Computed values

Task: estimate the DFT-LDA result for hexagonal BaSn5 [P6/mmm].
Answer: a-axis lattice constant 5.281 angstrom and unit-cell parameter c 6.974 angstrom
Experimentally, it has a = 5.37, c = 7.097 Å (hexagonal, single crystal, 300 K, single-crystal X-ray diffraction).

Task: estimate the DFT-LDA result for orthorhombic PbFeO(BO3) [Pnma].
Answer: a-axis lattice constant 6.529 angstrom, b lattice parameter 5.577 angstrom and unit-cell parameter c 8.169 angstrom
When it is measured, a = 6.984, b = 5.974, c = 8.345 Å (diffraction, on the paper's own axes).

Q: What does rVV10 give for orthorhombic tetraindium triselenide (In4Se3) [Pnnm]?
A: The volume per atom is 29.5 Å³/atom.

Q: What does OFR2 give for C15 TaCo2 [Fd-3m]?
A: The heat of formation is -0.22 eV atom⁻¹.

Q: What does r²SCAN+rVV10 give for rhombohedral sodium indate (NaInO2) [R-3m]?
A: The calculated smallest direct gap is 2.78 eV.
When NaInO2 (R-3m) is measured, the band gap is 3.9 eV (rhombohedral delafossite, powder, diffuse reflectance spectroscopy).

Q: What does HSE06+D3 give for zircon-type LuVO4 [I41/amd]?
A: The calculated band gap is 4.61 eV.
As measured, LuVO4 (I41/amd) has a band gap of 3.79 eV (normal-incidence reflectance maximum).

Task: estimate the BEEF-vdW result for CdI2-type vanadium(II) chloride.
Answer: V spin moment 2.46 Bohr magnetons

Task: estimate the BEEF-vdW result for cubic cobalt(II) oxide [Fm-3m] (remark: without LO-TO splitting).
Answer: highest optical phonon frequency at Γ 298 cm^-1
When it is measured, the highest zone-centre phonon is 336 cm⁻¹ (at room temperature, by infrared reflectivity, on a single crystal).

Q: What does PBE+D3 give for cubic ytterbium (Yb) [Fm-3m]?
A: The P-wave velocity is 2.10 km/s, the transverse acoustic velocity is 1.20 km/s and the TD is 110 K.
Experimentally, Yb (fcc, Fm-3m) has a longitudinal speed of sound of 1820 m/s. Experimentally, Yb (phase not stated) has a Debye temperature of 118 K (low-temperature limit).

Task: estimate the DFT-LDA result for tetragonal Cs5P5Se12 [P-4].
Answer: calculated band gap 1.24 eV
In the lab, it shows an optical gap of 2.17 eV (approximate, absorption edge).

Task: estimate the optB86b-vdW result for monoclinic K3Ta2AsS11 [Cc].
Answer: heat of formation -0.91 eV atom⁻¹

Task: estimate the PBE0 result for orthorhombic SmBiW2O9 [Pnma].
Answer: heat of formation -2.33 eV atom⁻¹

Q: What does PBE+D3 give for pyrite-type platinum diarsenide?
A: The P-wave velocity is 5.05 km/s, the transverse acoustic velocity is 2.91 km/s and the TD is 365 K.
In experiments on PtAs2 (Pa-3), the Debye temperature is 325 K (approximate).

Task: estimate the vdW-DF2 result for cubic strontium nitrate (Sr(NO3)2) [Pa-3].
Answer: heat of formation -1.13 eV atom⁻¹
Experimentally, Sr(NO3)2 (Pa-3) has a formation enthalpy of -978 kJ/mol (298 K).

Task: estimate the DFT-LDA result for rutile ZnF2 [P42/mnm].
Answer: single-crystal elastic constant C33 223 GPa, single-crystal elastic constant C44 37.6 GPa and single-crystal elastic constant C66 92.0 GPa
Experiment gives it a C33 of 192.2 GPa, a C44 of 39.5 GPa and a C66 of 80.7 GPa.

Task: estimate the BEEF-vdW result for ZrS3 [P21/m].
Answer: calculated smallest direct gap 1.29 eV
In experiments on it, the smallest direct gap is 2.57 eV (ZrSe3 type, single crystal, E perpendicular to b, optical absorption).